Simulation summary

- W2MoSi4Ge2 [C2], under biaxial strain of -1.2% in the (001) plane: PBE ΔE vs. the undeformed cell 4.885 meV per atom, mean in-plane stress (negative in compression) -4.621 GPa
- 1T-titanium(IV) selenide, under an applied pressure of 2 GPa: GFN1-xTB (tight binding) (remark: doubtful: it relaxed to a cell whose proportions differ from the given one's by over 8%; without LO-TO splitting) top zone-centre optical mode 259 cm^-1
- AgCuNiSn [F-43m]: PBEsol DOS within ~0.2 eV of EF 0.391 states/eV per atom, ⟨vF⟩ 8.457 10⁵ m/s
- NaCl-type tin(II) selenide: PBEsol incompressibility 56 GPa; vs lab value: SnSe (Pnma): bulk modulus 31 GPa (isothermal)
- CSi7 [Amm2]: GFN1-xTB (tight binding) V/N 19.1 Å³/atom
- WMoSe3Te, sheet: PBE (remark: doubtful) E_vac − E_VBM 5.29 eV
- Na2HgI4 [I-4], under biaxial strain of -1% in the (001) plane: PBEsol electron effective mass m* 0.41 m_0
- PbHgS2 [R3m]: LDA (remark: doubtful: it includes the strain energy of another functional's geometry) heat of formation -0.31 eV per atom
- Sc3B2N5 [I4/mmm]: PET-OMAD-S (machine-learned potential) lowest optical-branch frequency at the BZ center (negative for an imaginary mode) -671.8 cm^-1
- Pd2Ge [P63/mmc]: SevenNet-l3i5 (machine-learned potential) V/N 15.4 Å³/atom
- In2GaAlN4 [Ama2]: SevenNet-0 (machine-learned potential) heat of formation -0.41 eV per atom
- Hf3SnS8 [P-3m1], under biaxial strain of +3% in the (0001) plane: GLLB-SC hole effective mass (harmonic mean over directions) 0.746 m_0
- Sn2GeSiO8 [Pmmm], +2% (100) biaxial strain, out-of-plane dimension fixed: r2SCAN avg. NN distance rNN 1.944 Å, d_min(Si–first shell) 1.883 Å, longest Si bond length in the first coordination shell 1.995 Å
- cubic perovskite strontium titanium oxide, under an applied pressure of 1.5 GPa: GW (G0W0 from PBE) computed VBM–CBM gap 3.33 eV; vs lab value: SrTiO3 (perovskite, Pm-3m) at ambient pressure: band gap 3.25 eV (indirect)
- FeNi2Ge [P4/mmm], -2% biaxial strain in the (001) plane: LDA (VWN) (remark: not the ground state) DOS within ~0.2 eV of EF 0.834 states/eV per atom, ⟨vF⟩ 1.712 10⁵ m/s, spin polarization ratio near the Fermi energy -73.29 %, largest local spin magnetic moment μ_spin 1.842 μ_B
- w-BN [P63mc], +1% uniaxial strain along [11-20]: PBEsol (remark: without LO-TO splitting) top zone-centre optical mode 1111 cm^-1; vs lab value: unstrained BN (hexagonal, AA' stacking, P63/mmc): highest zone-centre phonon 1367 cm⁻¹ (infrared spectroscopy)